DFT results

When half-Heusler titanium cobalt antimonide is calculated with PBEsol, the softest optical mode frequency at q = 0 (negative if unstable) is 238.6 cm⁻¹, the κ<sub>l</sub>,avg (300 K) is 24.65 W m-1 K-1 and the average lattice thermal conductivity of the isotopically pure crystal at 300 K is 25.23 W m-1 K-1. As measured, it has a thermal conductivity of 24 W/(m K) (half-Heusler, 298 K).
We ran SevenNet-0 (machine-learned potential) on Mg6ZnGa (space group I4/mmm) and found that its incompressibility is 41 GPa.
We ran HSEsol on Li<sub>3</sub>O (space group P-31m, #162) and found that its mean atomic volume is 14.3 Å^3/atom.
We ran r2SCAN+SOC on KTaAs<sub>2</sub> (space group I-42d, #122) (+1.6% biaxial strain in the (001) plane, other dimensions held) and found that its strain energy per atom is 3.277 meV/atom and its ⟨σ<sub>∥</sub>⟩ (tension positive) is 0.928 GPa.
We ran PBEsol on La<sub>2</sub>SbAs (space group R-3m, #166) (remark: without LO-TO splitting) and found that its highest phonon wavenumber at q = 0 (without LO–TO splitting) is 149 cm⁻¹.
We ran mBEEF on alpha-cobalt (space group P6<sub>3</sub>/mmc, #194) (remark: doubtful) and found that its average Fermi velocity is 3.659 10⁵ m/s.
We ran PBEsol on RuRhAu<sub>2</sub> (space group I-4m2, #119) and found that its softest optical mode frequency at q = 0 (negative if unstable) is 130.1 cm⁻¹.
When HfPtSi (space group F-43m, #216) (at 5 GPa) is calculated with r2SCAN, the mean atomic volume is 18.1 Å^3/atom. Measurements on HfPtSi (Pnma) at ambient pressure find a volume of 15.91 Å³/atom (diffraction).